CsBrCl2 (R-3m) was studied in DFT (PBEsol), where its calculated bandgap equals 2.38 eV. Ir3SnPb2 (R32) was studied in DFT (PBEsol), where its average volume per atom equals 20.2 Å³/atom. Within PET-OMat-S (machine-learned potential), BaCd2S3 (Immm) is found to have a formation energy from the elements of -0.97 eV/atom. L12 Fe3Ge (-2% uniaxial strain parallel to [111]) was studied in DFT (r2SCAN), where its DOS near E_F (about ±0.2 eV) equals 0.397 states/eV per atom, its mean magnitude of the group velocity on the Fermi surface equals 5.208 10⁵ m/s, its spin polarization ratio near the Fermi energy equals 9.70 %, its maximum local spin moment equals 2.729 Bohr magnetons, its energy difference ΔE with respect to the unstrained lattice equals 4.601 meV/atom and its uniaxial normal stress (compression negative) equals -5.820 GPa. Experimentally, unstrained Fe3Ge (Pm-3m) has an ordered moment of 2.2 μB (for Fe, magnetization and Mossbauer spectroscopy). Within DFT (r2SCAN), VCrB2 (Amm2) (at 10 GPa) is found to have a lattice parameter a of 2.897 angstrom, a b-axis length of 2.937 angstrom, a cell length c of 7.815 angstrom, a calculated density of 6.221 g cm⁻³, a mean nearest-neighbour (NN) spacing of 1.961 angstrom and a shortest V nearest-neighbour distance of 2.166 angstrom. hcp Ar (at 2 GPa) was studied in G0W0+BSE, where its lowest direct exciton binding energy equals 1.811 eV, its optical gap (lowest bright exciton) equals 11.63 eV and its index of refraction n at a wavelength of 589 nm accounting for electron-hole attraction equals 1.425. Measurements on Ar (Fm-3m) at ambient pressure find an exciton binding of 2.06 eV (by optical transmission). Measurements on Ar (solid, Fm-3m) at ambient pressure find a refractive index of 1.29 (at 488 nm, 60 K). Within hybrid DFT (HSE06), Mg3La2 (C2/m) is found to have a calculated bandgap of 0.00 eV. Cu3Te2 (P-3m1) was studied in PBEsol+D3(BJ), where its average volume per atom equals 17.9 Å³/atom.